DFT results

Formula & Symmetry & Case & Theory & Remark & Volume per atom [Å3/atom] & experimental value \\
\hline
platinum sulfide (Pt3S8) & R-3 & - & PBEsol & - & 18 & - \\
ZrVPb intermetallic & I4/mmm & - & r²SCAN+SOC & - & 20 & - \\
As3 Ga2 In4 Sb3 & P3m1 & +1% uniaxial strain along [1-100] & r²SCAN & - & 30 & - \\
ordered CdSiP1.5Sb0.5 & C2 & - & PBEsol & - & 23 & - \\
ordered PbHf0.5Zr0.5O3 & P1 & at 1.5 GPa & PBEsol & - & 14 & - \\
tungsten trifluoride (WF3) & C2/m & +2.4% biaxial strain in the (001) plane & rVV10 & - & 13 & - \\
Nb6TiPt & Pm-3 & - & PET-OMat-S (machine-learned potential) & - & 18 & - \\
Hf2TiMnAl3 & P6mm & +2% uniaxial strain along [11-20] & SCAN+rVV10 & doubtful & 17 & - \\
LaPdGa2Si & I4mm & - & rev-vdW-DF2 & - & 20 & - \\
hafnium vanadium titanium nitride (HfVTi2N4) & I4/mmm & - & r²SCAN & not the ground state; doubtful & 10 & - \\
ordered Mg0.5Hg0.5O & R-3m & at 16 GPa & MS0 & - & 12 & - \\
titanium zirconium carbide (Ti2ZrC3) & Immm & - & PET-OMat-S (machine-learned potential) & - & 11 & - \\
copper (Cu) & - & +2% uniaxial strain along [110] & r²SCAN & - & 12 & unstrained Cu (Fm-3m): volume 11.81 Å³/atom (diffraction) \\
ordered Sc0.375In0.375Ga0.25N & P2/m & +1.2% biaxial strain in the (010) plane & PET-OMat-S+D3(BJ) (machine-learned potential) & - & 12 & - \\
In2SnS & I-42d & +0.75% uniaxial strain along [110] & HSE06 & - & 31 & - \\
Sc6In4AlGa & I4/mmm & - & rMS-RPBEl & - & 22 & - \\
LuNi2B2C & I4/mmm & +1.5% uniaxial strain along [001] & LDA & - & 10 & - \\
Sb3 Te2 & R-3m & - & WC & doubtful: it relaxed to a cell whose proportions differ from the given one's by over 8% & 31 & - \\
yttrium iron boride (YFeB) & P4/nmm & - & PET-OMat-S (machine-learned potential) & - & 16 & - \\
lanthanum tungsten nitride (LaWN3) & Cmcm & - & LDA & - & 15 & - \\
AlBP2 & R3m & at 3 GPa & r²SCAN-L & - & 16 & - \\
ordered Mg0.25Cd0.75Te & P3m1 & - & PBEsol & - & 34 & - \\
chalcopyrite cadmium silicon phosphide & - & - & SevenNet-l3i5 (machine-learned potential) & - & 22 & - \\
ordered HfGeSe0.5S0.5 & P4mm & - & r²SCAN & - & 18 & - \\
Cs2 F1 I3 V1 & Immm & - & HISS & - & 37 & - \\
S1 Se1 Tl1 & P21/c & - & MS-B86bl & - & 32 & - \\
nickel monoboride (NiB) & I41/amd & - & r²SCAN & - & 8 & NiB (Cmcm): volume 8.02 Å³/atom (diffraction) \\
ordered Hf0.5Ti0.5Al & Cmmm & - & r²SCAN & - & 17 & - \\
ordered ScMg0.5Zn0.5 & P4/mmm & - & PET-MAD-S 1.6 (machine-learned potential) & - & 21 & - \\
ordered Hg0.5Zn0.5SnSe2 & C2/m & - & SevenNet-l3i5 (machine-learned potential) & doubtful: it relaxed to a cell whose proportions differ from the given one's by over 8% & 26 & - \\
CdHg3S3Se & R3m & - & PET-OMAD-S (machine-learned potential) & - & 26 & - \\
ordered RuAl1.75In1.25 & Cm & - & PBEsol & - & 19 & - \\